Calculated properties

## monoclinic Mg3InN3 (P2/m)
DFT-r2SCAN results
volume: 13.4 Å³ per atom

## trigonal Ca3YMg2C6P4 (P3m1)
DFT-r2SCAN results
volume: 17.7 Å³ per atom

## hexagonal Co2NiBe6 (P-62m)
DFT-r2SCAN results
volume: 8.9 Å³ per atom

## orthorhombic CoIrSb6 (Pccm)
DFT-r2SCAN results
volume: 24.3 Å³ per atom

## orthorhombic LiNiAsO4 (Imma)
r2SCAN+U results
volume: 9.6 Å³ per atom

## cubic Sc4O3N (Pm-3m)
DFT-r2SCAN results
volume: 11.1 Å³ per atom

## rhombohedral KBaIn2Nb4O12 (R-3m)
DFT-r2SCAN results
volume: 13.2 Å³ per atom

## rhombohedral Cs3Mo2N5 (R-3c)
DFT-HSE06 results
volume: 23.4 Å³ per atom

## NiAs-type BeTe (P63/mmc)
DFT-r2SCAN results
volume: 19.4 Å³ per atom

## tetragonal BaNd2BeO5 (I4/mcm)
DFT-r2SCAN results
volume: 13.4 Å³ per atom
experimental value: BaNd2BeO5 (P21/c): volume 13.39 Å³/atom (diffraction)

## trigonal LiGaGe2Si5As2 (P3m1)
r2SCAN+rVV10 results
volume: 21.3 Å³ per atom

## rhombohedral Ta3CN (R3m)
DFT-PBEsol results
volume: 12.3 Å³ per atom

## cubic Hf2Rh3IrZn2 (Pn-3m)
DFT-r2SCAN results
volume: 15.1 Å³ per atom

## orthorhombic calcium metastannate (Pnma)
DFT-HSE06 results
volume: 12.3 Å³ per atom
experimental value: volume 12.42 Å³/atom (diffraction)

## Ta3N (R-3c)
DFT-r2SCAN results
volume: 14.7 Å³ per atom

## Fe4B6O13 (Cm)
r2SCAN+U results
volume: 11.5 Å³ per atom